Computed values

formula & space group & system & experiment & theory & remark & result \\
\hline
CdGaAsS & R3m, rhombohedral & - & - & HLE16 & - & conduction-band effective mass 0.09 m0 \\
Rb$_2$CdSnCl$_6$ & R$\bar{3}$, rhombohedral & - & - & HISS+SOC & - & conduction-band effective mass 0.40 m0 \\
PbSnTe2 & R3m & +2.4% uniaxial strain along [1-100] & - & HSE06 & - & computed band gap 0.72 eV \\
CSi2 & I41/amd & - & - & PET-MAD-S 1.6 (machine-learned potential) & - & atomic volume 12.7 Å³/atom \\
CoNiGe$_4$ & R$\bar{3}$m, rhombohedral & pressurized to 5 GPa & - & r²SCAN & without LO-TO splitting & highest phonon wavenumber at q = 0 (without LO–TO splitting) 265 1/cm \\
Rb3TaS2Se2 & Fmm2 & - & - & r²SCAN & without LO-TO splitting & highest phonon wavenumber at q = 0 (without LO–TO splitting) 431 1/cm \\
Zr$_3$MoRu$_2$Si$_3$ & Amm2, orthorhombic & - & - & r²SCAN+D3(BJ) & - & computed band gap 0.00 eV \\
Cu10InSn & C2/m & - & - & r²SCAN+SOC & - & atomic volume 13.1 Å³/atom \\
Sr$_2$BiNbO$_6$ & C2/m, monoclinic & - & - & r²SCAN+rVV10 & - & atomic volume 14.6 Å³/atom \\
FePd$_2$Pt & P4/mmm, tetragonal & - & - & rVV10 & - & net magnetization 1.06 μB per atom \\
AgAlTe2O8 & C2/m & - & - & r²SCAN & - & mass density 5.174 g/cc; nearest-neighbor distance averaged over all atoms 1.874 angstrom; cell length a 8.287 angstrom; unit-cell parameter b 5.619 angstrom; lattice constant c 7.150 angstrom; cell angle beta (conventional cell) 92.96 ° \\
SrAl2O4 & C2 & +1.5% biaxial strain in the (010) plane & unstrained SrAl2O4 (P21): volume = 13.71 Å³/atom (diffraction) & rigid-ion Morse (force field) & - & atomic volume 13.5 Å³/atom \\